Simulation summary

| formula | space group | system | theory | remark | result | experiment |
|---|---|---|---|---|---|---|
| Hg4Cr2As3I3 | Pm, no. 6 | spin polarization neglected | GGA-PBEsol | - | mean density of states in a window of roughly ±0.4 eV centred on E_F 0.905 states/eV per atom; energy referenced to the state obtained from a ferromagnetic (FM) initial guess 1022 meV per Cr atom | - |
| InGaNSb | P3m1, no. 156 | P = 1.5 GPa | GGA-PBEsol | - | a-axis length 3.850 Å; c 6.548 Å; density 6.329 g/cm^3; average nearest-neighbor distance ⟨d_NN⟩ 2.174 Å; average N-site bond length (4 nearest neighbors) 2.194 Å | - |
| NiMo2 | Fm-3m, no. 225 | - | r²SCAN | - | E_form 0.73 eV/atom | - |
| Si3P4 | P63/m | at 1.5 GPa | GGA-PBE | - | a-axis length 9.718 Å; c 3.657 Å; density 2.311 g/cm^3; average nearest-neighbor distance ⟨d_NN⟩ 2.242 Å; shortest Si–neighbor distance in the first coordination shell 2.240 Å; longest Si bond length in the first coordination shell 2.249 Å | - |
| ordered Sn0.5Si0.5C | P6_3mc, no. 186 | - | PET-MAD-S 1.6 (machine-learned potential) | - | cell volume per atom 13.2 Å^3/atom | - |
| InAl4As3Sb2 | R3m | - | GGA-PBEsol | - | electron effective mass 0.08 m0 | - |
| Al4C2Sn | R3m, no. 160 | - | PET-MAD-S 1.6 (machine-learned potential) | - | cell volume per atom 15.2 Å^3/atom | - |
| FeOCl | P2/c, no. 13 | - | GGA-PBEsol | - | maximum site-projected spin moment 3.576 μB | - |
| CuFeP | P-62m, no. 189 | - | GGA-PBE | - | magnetic moment 0.63 μB per atom | - |
| SnSi5C6 | P3m1 | - | optB88-vdW | doubtful: it includes the strain energy of another functional's geometry | E_form 0.01 eV/atom | - |
| HgSnAsBi | R3m, no. 160 | P = 2 GPa | optB88-vdW | - | calculated electronic band gap 0.00 eV | - |
| HfGe2SiO8 | Pmmm, no. 47 | +1% uniaxial deformation along [001] | GGA-PBEsol | - | cell volume per atom 10.0 Å^3/atom | - |
| B1 PbTe | - | +1% biaxial strain parallel to (001) | LDA | - | calculated minimum direct energy gap 0.586 eV | unstrained PbTe (rocksalt, Fm-3m): smallest direct gap 0.32 eV (300 K) |
| NaYbSe2 | R-3m, no. 166 | -3% uniaxial deformation along [1-100] | GGA-PBE | - | cell volume per atom 24.8 Å^3/atom | unstrained NaYbSe2 (R-3m): volume 24.67 Å³/atom (298 K, diffraction) |
| AlBP2 | P-6m2, no. 187 | - | PBE+D3(BJ) | doubtful | G_Hill 24.28 GPa; polycrystalline Young's modulus (Hill) 63.52 GPa; elastic modulus C11 232.5 GPa; elastic modulus C12 145.9 GPa; elastic modulus C13 2.01 GPa; elastic modulus C33 25.21 GPa | - |
| Ni3NF12 | Im-3m, no. 229 | - | PBE+U | - | E_form -1.32 eV/atom | - |
| V3Mn3Sn2 | Pm, no. 6 | P = 2.5 GPa | GGA-PBEsol | - | magnetic moment 0.45 μB per atom | - |
| ordered WS1.5Se0.5 | Cm, no. 8 | +1% biaxial strain parallel to (100) | GFN1-xTB (tight binding) | - | ΔE vs. the undeformed cell 2.469 meV per atom; mean biaxial stress (tension positive) 2.229 GPa | - |
| A-type Sc2O3 | - | - | GGA-PBEsol | without LO-TO splitting | highest-frequency Γ mode without LO–TO splitting 558 cm^-1 | Sc2O3 (Ia-3): highest zone-centre phonon 669 cm⁻¹ (powder, Raman) |
| ordered W0.5Mo0.5Se0.25S1.75 | Cm, no. 8 | +3% biaxial strain parallel to (100) | PET-OMat-S+D3(BJ) (machine-learned potential) | - | cell volume per atom 18.7 Å^3/atom | - |
| La2Lu2N3F3 | Pm, no. 6 | - | GGA-PBEsol | - | cell volume per atom 15.4 Å^3/atom | - |
| Si3Ge3N8 | Pm | +2.25% biaxial strain in the (010) plane, other dimensions held | HSE06@PBE | - | calculated electronic band gap 4.10 eV | - |
| WMoAl10 | P312 | - | GGA-PBEsol | - | mean density of states in a window of roughly ±0.4 eV centred on E_F 0.191 states/eV per atom | - |
| AgNi2Al3 | P2/m, no. 10 | - | LAK | - | mean density of states in a window of roughly ±0.2 eV centred on E_F 0.303 states/eV per atom | - |
| WS2 | P6_3/mmc, no. 194 | applied [11-20]–[0001] shear of +1.5% | PBE+D3(BJ) | - | hole conductivity effective mass (directional harmonic mean) 0.632 m0; ΔE vs. the undeformed cell 0.268 meV per atom; τ 0.322 GPa | WS2 (single-layer 2H, P63/mmc): hole mass 0.45 m_e (monolayer, doped, 85 K, ARPES) |
| ordered AlSe0.75S0.25 | Pm, no. 6 | - | PBE+D3(BJ) | - | lowest optical-branch frequency at the BZ center (negative for an imaginary mode) 65.01 cm^-1 | - |
| Pb3WS6 | Fm-3m, no. 225 | - | PET-OMat-S (machine-learned potential) | - | E_form -0.07 eV/atom | - |
| InP | - | -1.2% biaxial strain parallel to (001) | GW (G0W0@LDA) | - | calculated electronic band gap 1.26 eV | unstrained InP (F-43m): band gap 1.34 eV (298 K) |
| Pt2CoVSi4 | Pm, no. 6 | - | GGA-PBE | - | average V-site bond length (10 nearest neighbors) 2.661 Å | - |
| IrPdNi2Si4 | Pm | -1% biaxial strain in the (010) plane | GGA-PBE | - | calculated electronic band gap 0.00 eV | - |
| ordered Ta0.5Nb0.5As | Imm2, no. 44 | -0.5% biaxial strain parallel to (001) | PET-OMat-S (machine-learned potential) | - | ΔE vs. the undeformed cell 0.863 meV per atom; mean biaxial stress (tension positive) -1.564 GPa | - |
| TiSi5C6 | P3m1, no. 156 | - | GGA-PBE | - | E_form -0.21 eV/atom | - |